Calculated properties

Within GGA-PBEsol, LaTlSeTe (space group P-6m2, #187) is found to have a Debye characteristic temperature from elastic data of 164.8 K.
intermetallic Sr₄Hg₃Ga (space group Pmm2, #25) was studied in GGA-PBEsol, where its Debye characteristic temperature from elastic data equals 125.1 K.
Within r2SCAN meta-GGA, the yttrium indium iridium oxide YInIr₂O₇ (space group Imma, #74) is found to have a Debye characteristic temperature from elastic data of 486.2 K.
Within HSE06 hybrid DFT, the titanium bismuth arsenide Ti₂BiAs (space group R-3m, #166) (on the lattice of Zr2BiAs) is found to have a Debye characteristic temperature from elastic data of 215.9 K.
CaZnOTe (space group P6₃mc, #186) was studied in GGA-PBEsol, where its Debye characteristic temperature from elastic data equals 279.4 K.
Within GGA-PBEsol, the ruthenium gallium germanide Ru₈GaGe₂ (space group Immm, #71) is found to have a Debye characteristic temperature from elastic data of 359.6 K.
Within GGA-PBEsol, the mercury zinc telluride HgZn₃Te₄ (space group I-42m, #121) is found to have a Debye characteristic temperature from elastic data of 195.9 K.
Within HSE06 hybrid DFT, intermetallic CaIn₂Pb (space group P4/mmm, #123) is found to have a Debye characteristic temperature from elastic data of 177.3 K.
NbFe3 (space group Pm-3m) was studied in GGA-PBEsol, where its Debye characteristic temperature from elastic data equals 456.7 K.
Within HSE06 hybrid DFT, MnP-type WP is found to have a Debye characteristic temperature from elastic data of 458.5 K. Experimentally, it has a Debye temperature of 472 K (single crystal, calorimetric, low-temperature specific heat).
Ca2MgRu2 (space group Immm) was studied in r2SCAN meta-GGA, where its Debye characteristic temperature from elastic data equals 314.3 K.
the indium gallium phosphide In₆GaP₇ (space group R3, #146) was studied in GGA-PBEsol, where its Debye characteristic temperature from elastic data equals 309.1 K and its mh* (harmonic average over directions) equals 0.129 m_0.
AuAlGeSe₄ (space group I-4, #82) was studied in GGA-PBEsol, where its Debye characteristic temperature from elastic data equals 213.9 K.
the magnesium lanthanum oxide MgLa₃O (space group Pmmm, #47) was studied in HISS, where its Debye characteristic temperature from elastic data equals 247.5 K.
CsH₃Cd₂S₂O₁₀ (space group C2/m, #12) (on the lattice of CsH3Cu2S2O10) was studied in GGA-PBEsol, where its Debye characteristic temperature from elastic data equals 287.0 K.
intermetallic Ag₇Ni₂ (space group Fmmm, #69) was studied in EAM (force field), where its Debye characteristic temperature from elastic data equals 257.2 K.
Within r2SCAN meta-GGA, the hafnium platinum silicide Hf₂PtSi₂ (space group C2/m, #12) (on the lattice of Hf2NiSi2) is found to have a Debye characteristic temperature from elastic data of 320.9 K.
the cesium iron selenide Cs₂FeSe₂ (space group Ibam, #72) was studied in GGA-PBEsol, where its Debye characteristic temperature from elastic data equals 128.7 K.
Within GGA-PBEsol, Ti₂SiGeO₈ (space group I-4m2, #119) is found to have a Debye characteristic temperature from elastic data of 698.9 K.
MnGa₂S₂Se₂ (space group P1, #1) was studied in HSE06 hybrid DFT, where its Debye characteristic temperature from elastic data equals 264.5 K.
intermetallic W₂Au (space group C2/m, #12) was studied in GGA-PBEsol, where its Debye characteristic temperature from elastic data equals 270.2 K.
Al₈P₅As₃ (space group Amm2, #38) was studied in PET-OMat-S (machine-learned potential), where its Debye characteristic temperature from elastic data equals 464.7 K.
Within GGA-PBEsol, Mg₄MnSe₄Te (space group I-4, #82) is found to have a Debye characteristic temperature from elastic data of 215.7 K.
intermetallic Cu₄Al₃ (space group R3, #146) was studied in PET-MAD-S 1.6 (machine-learned potential), where its Debye characteristic temperature from elastic data equals 318.1 K.
the francium potassium manganese fluoride FrKMnF₅ (space group Pmmm, #47) was studied in r2SCAN meta-GGA, where its Debye characteristic temperature from elastic data equals 197.0 K.
BeCo2Si (space group P4/mmm) was studied in HSE12s, where its Debye characteristic temperature from elastic data equals 759.5 K.
Within r2SCAN meta-GGA, BaSrCu2S2F2 (space group P4mm) is found to have a Debye characteristic temperature from elastic data of 322.7 K.
MgNa2SnS4 (space group I-4) was studied in GGA-PBEsol, where its Debye characteristic temperature from elastic data equals 194.3 K.
Within optB86b-vdW, Cr3Si (space group Fm-3m) is found to have a Debye characteristic temperature from elastic data of 534.6 K. When Cr3Si (Pm-3n) is measured, the Debye temperature is 439 K (film, from parallel-resistor fit to resistivity curve, Bloch-Grüneisen resistivity fit).
Within GGA-PBEsol, the barium selenide Ba₂Se₃ (space group P-1, #2) is found to have a Debye characteristic temperature from elastic data of 140.1 K.
ScSnN2 (space group P4/mmm) was studied in GGA-PBEsol, where its Debye characteristic temperature from elastic data equals 522.4 K.
Within EAM (force field), PtAg3 (space group Pm-3m) is found to have a Debye characteristic temperature from elastic data of 240.8 K.